At the PBE level, B7N6Sb in I-4m2 shows an electronic DOS in a window of about ±0.4 eV centered on the Fermi energy of 0.073 states/eV per atom. At the SCAN level, monoclinic S7SeSn4 in No. 6 shows a theoretical E_gap of 1.09 eV. According to r²SCAN, Mo2Fe in Fmmm has a magnetization M of 0.77 μB/atom. At the PBEsol level, orthorhombic indium gallium aluminum nitride (In2GaAlN4) in No. 40 (remark: doubtful: it relaxed to a cell whose proportions differ from the given one's by over 8%) shows a ΔE vs. I-4 order of 29.25 meV/atom. According to vdW-DF-cx, trigonal S3Se5W2Zr2 in No. 156 has a theoretical E_gap of 0.00 eV. At the optB86b-vdW level, trigonal GaSeTeTl in No. 164 shows a cell volume per atom of 30.3 Å³ per atom. According to mBJ, cubic BaBiHfKO6 in No. 216 (at 12 GPa) (remark: doubtful) has a directionally averaged hole effective mass (harmonic mean) of 1.587 m0. According to vdW-DF-C09, Hf3Zr2CN4 in Immm has an electronic DOS in a window of about ±0.2 eV centered on the Fermi energy of 0.290 states/eV per atom. According to PBE+U, cubic barium erbium vanadium oxide (Ba2ErVO6) in No. 225 (remark: 4f levels left out) has a theoretical band gap on the k-point mesh, which may exceed the true gap (0 if below 0.1 eV) of 1.66 eV. According to MACE-MPA-0 (machine-learned potential), rhombohedral bismuth vanadium oxide (BiVO3) in No. 160 has a lowest optical phonon frequency at Γ (imaginary shown as negative) of 97.95 cm-1. At the rev-vdW-DF2 level, GaP in P63/mmc (at 1.5 GPa) shows a cell volume per atom of 22.9 Å³ per atom. Experiment gives GaP (F-43m) at ambient pressure a volume of 20.24 Å³/atom (diffraction). At the LDA level, 4H-zinc sulphide in No. 186 (+3.6% biaxial strain in the (0001) plane, other dimensions held) shows a strain energy Es of 28.41 meV/atom and a mean in-plane stress (negative in compression) of 6.148 GPa.